| Crystal | Space group | System | Theory | Remark | Result | measured |
|---|---|---|---|---|---|---|
| Fe-Co-Pd-Ni compound Fe4CoPd2Ni | P4mm, tetragonal | (110) facet, 7.5 Å film | PBEsol | - | density of states within about 0.2 eV of the Fermi level 0.980 states/eV per atom; spin polarisation near the Fermi level -62.74 %; largest spin moment on one atom 3.191 μB | - |
| strontium iridium oxide Sr2IrO3 | Immm, orthorhombic | - | PBEsol | - | energy of formation -2.06 eV per atom | - |
| FePd2Zn | P4/mmm | (110) surface, 7.8 Å film | PBEsol | - | density of states within about 0.2 eV of the Fermi level 0.656 states/eV per atom; spin polarisation near the Fermi level -58.18 %; largest spin moment on one atom 3.165 μB | - |
| Y-Rh-Pt compound YRhPt | C2/m, monoclinic | Ni_Rh, 1 in 12 | HSE06 | - | density of states within about 0.4 eV of the Fermi level 0.599 states/eV per atom | - |
| titanium iridium germanide Ti2IrGe2 | P4/mnc, tetragonal | (100) facet, 12.8 Å film | r²SCAN+SOC | - | work function 3.97 eV | - |
| Au-Ag-In compound Au3Ag2In4 | P3m1, trigonal | neutral In_Ag (10-fold site), 36-atom cell | r²SCAN | - | density of states within about 0.4 eV of the Fermi level 0.329 states/eV per atom | - |
| Ti-In-Hg compound Ti4In9Hg | Pm, monoclinic | far pair | HSE06 | doubtful: it includes the strain energy of another functional's geometry | interaction energy of the pair (negative for attraction) -0.042 eV | - |
| yttrium scandium indium nitride YSc3In2N6 | Amm2, orthorhombic | neutral Vac_N (next to 2 In, 3 Sc and 1 Y), 24-atom cell, from the pure elements | PET-OMat-S+D3(BJ) (machine-learned potential) | - | defect formation energy 2.35 eV | - |
| BiSbSeTe2 | - | Ge substituting for Sb in a sheet, 1 in 7 | HSE06 | - | computed widest gap near the Fermi level 0.819 eV; largest spin moment on one atom 0.139 μB | - |
| lithium orthovanadate | P2/c, monoclinic | - | HSE06 | - | computed band gap 3.75 eV | Li3VO4 (Pmn21): optical gap = 3.87 eV (single crystal, UV-visible transmission edge) |
| indium tantalum oxide InTaO3 | C2/m, monoclinic | - | r²SCAN | - | computed band gap 2.04 eV | - |
| Cs5Br3I2 | C2/m | S substituting for I, 1 in 6 | HSE06 | - | computed widest gap near the Fermi level 2.353 eV; computed gap between filled and empty levels 1.916 eV; net spin moment of the cell 1 μB | - |
| cesium yttrium bromide CsY2Br7 | Cmmm, orthorhombic | - | PET-OMat-S (machine-learned potential) | - | bulk modulus 25 GPa | - |
| HfSeTe | Cm, monoclinic | nanosheet, 2 layers | r²SCAN+D3(BJ) | - | mean distance to the nearest neighbour 2.733 Å; height between the outermost atoms 10.26 Å; mean spacing of the layers 6.582 Å | - |
| aluminum nitride | P42/mnm, tetragonal | Ga_Al, 1 in 32 | LDA | doubtful: it includes the strain energy of another functional's geometry | substitution energy 2.05 eV | - |
| HgGa4Sb4Te | R3m, rhombohedral | Sn_Sb (site 3 of 4), 1 in 16 | r²SCAN | - | lattice constant a 4.370 Å; lattice constant c 54.41 Å; mean distance from the doped site to its 4 nearest neighbours 2.626 Å; change in volume per atom -0.055 % | - |
| SnPbSi8Ge8C2 | P1, triclinic | - | PET-OMat-S (machine-learned potential) | - | bulk modulus 74 GPa | - |
| W3MoS6Te2 | P-6m2 | neutral Mo-on-W antisite (next to 6 Te), 36-atom cell, from the pure elements | LDA | doubtful: it includes the strain energy of another functional's geometry | defect formation energy -0.62 eV | - |
| W-Co-Pt compound WCoPt2 | I4/mmm, tetragonal | (100) facet, 3.8 Å film | r²SCAN | - | work function 5.12 eV | - |
| GaAl3N2Sb2 | Cmm2, orthorhombic | S_Sb, 1 in 8 | HSE06 | - | substitution energy -1.27 eV | - |
| strontium palladium antimonide SrPd2Sb2 | - | thin (100)-oriented layer, about 14 Å thick | HISS | - | work function 4.26 eV | - |
| palladium indium antimonide Pd6InSb | P-6m2, hexagonal | - | r²SCAN | - | density of states within about 0.4 eV of the Fermi level 0.420 states/eV per atom | - |
| Ag-Cu compound Ag5Cu4 | C2/m, monoclinic | Mg_Ag (site 2 of 3), 1 in 20 | PBEsol | - | substitution energy -0.65 eV | - |
| V-Rh-In compound V2Rh2In | I4/mmm, tetragonal | - | HISS | doubtful: the average over energy may be far from the value at the Fermi level itself, and can even change the other way | density of states within about 0.4 eV of the Fermi level 0.430 states/eV per atom | - |